Within PBE+rVV10L, LiV2O4 in P21/m is found to have an average DOS within approximately ±0.4 eV of the Fermi level of 0.512 states/eV per atom, a spin polarisation near the Fermi level of 90.46 % and a maximum local spin moment of 1.384 Bohr magnetons. A 2D sheet of Te2V was studied in WC, where its average DOS within approximately ±0.2 eV of the Fermi level equals 0.668 states/eV per atom, its spin polarisation near the Fermi level equals -21.01 % and its maximum local spin moment equals 0.606 Bohr magnetons. Within r2SCAN0, ordered Mg0.5Zn0.5Se in R3m, no. 160 is found to have a computed minimum direct band gap of 3.967 eV. Measurements on unstrained BaZr0.5Sn0.5O3 (alloy, Pm-3m) find a band gap of 4.2 eV (UV-vis diffuse reflectance at room temperature). Within HSE06@PBE, Ba2O6SnZr in Fm-3m, no. 225 (biaxial ε_∥ = +2%, (001) plane) is found to have a computed minimum direct band gap of 5.250 eV. ordered Zr0.25Hf0.75N in Cmmm, no. 65 was studied in PET-OMat-S (machine-learned potential) (remark: without LO-TO splitting), where its highest Γ-point phonon frequency equals 515 1/cm. Pt3Ni3Pb2 in P-4m2 was studied in DFT-PBE (remark: doubtful), where its average DOS within approximately ±0.2 eV of the Fermi level equals 0.365 states/eV per atom. Within WC, Mg5S6Zn in C2/m, no. 12 (-2% [100] uniaxial strain) is found to have a conduction-band effective mass of 0.36 m_0. AlC2V in R3m, no. 160 was studied in AM05, where its conduction-band effective mass equals 0.68 m_0. ordered NaCl0.5Br0.5 in P4/mmm, no. 123 was studied in MACE-MPA-0 (machine-learned potential), where its formation energy per atom equals -1.65 eV atom⁻¹. Al2B6Fe in C2/m, no. 12 was studied in DFT-PBEsol, where its magnetization M equals 0.22 μB/atom. Hf10MnSn7 in P-31m, no. 162 was studied in DFT-PBE, where its maximum local spin moment equals 0.000 Bohr magnetons. ordered PbS0.375Se0.625 in Pm, no. 6 ((001) biaxial strain, ε_∥ = +1.6%, ε_⊥ = 0) was studied in rev-vdW-DF2, where its conduction-band effective mass equals 0.14 m_0. MgO2Sn in P21/m, no. 11 was studied in HSE06@PBE, where its computed energy gap equals 2.56 eV. Within PBE+D3(BJ), AlAsBSb in R3m, no. 160 (biaxial ε_∥ = -0.75%, (0001) plane) is found to have a computed energy gap of 0.00 eV. Ni2GaAs in Pmc21 (+1% biaxial strain in the (001) plane) was studied in DFT-PBEsol, where its longest Ga–neighbour distance in the first coordination sphere equals 2.525 Å and its strain perpendicular to the (001) plane equals -1.155 %. Within DFT (LDA), a 2D sheet of BiSbSe3 (remark: doubtful) is found to have an E_vac − E_CBM of 5.09 eV. BiLiS3 in R-3c, no. 167 was studied in DFT-PBEsol, where its average DOS within approximately ±0.2 eV of the Fermi level equals 0.735 states/eV per atom. In the lab, BaO3Ti (P4mm) shows an electron mass of 6.5 m_e (n-type). Within WC, orthorhombic perovskite BaO3Ti is found to have a conduction-band effective mass of 0.82 m_0. Sb2RuFeO6 in C2/m was studied in DFT-PBEsol, where its average DOS within approximately ±0.2 eV of the Fermi level equals 0.697 states/eV per atom, its spin polarisation near the Fermi level equals -34.54 % and its maximum local spin moment equals 3.183 Bohr magnetons. As measured, KNbO3 (P4mm) has a volume of 12.98 Å³/atom (diffraction). cubic KNbO3 was studied in MACE-MPA-0 (machine-learned potential), where its average volume per atom equals 13.4 A^3/atom. Ca6PAsCl6 in P4/mmm was studied in PET-OMAD-S (machine-learned potential), where its stiffness matrix element C44 equals 21.24 GPa, its Hill-averaged Poisson ratio equals 0.230, its polycrystalline P-wave velocity equals 5.630 km/s, its polycrystalline transverse sound velocity equals 3.333 km/s and its θ_D^el equals 372.0 K. Within DFT-PBEsol, Al3C3Sc in P63/mmc, no. 194 is found to have a formation energy per atom of -0.39 eV atom⁻¹. Measurements on CuGaTe2 (I-42d) find a band gap of 1.23 eV (chalcopyrite). Within hybrid DFT (HSE06), chalcopyrite CuGaTe2 is found to have a computed energy gap of 1.37 eV. Ti2PdZn in P4/mmm (+2% biaxial strain in the (001) plane) was studied in DFT-PBE (remark: doubtful), where its energy difference ΔE with respect to the unstrained lattice equals 2.545 meV per atom.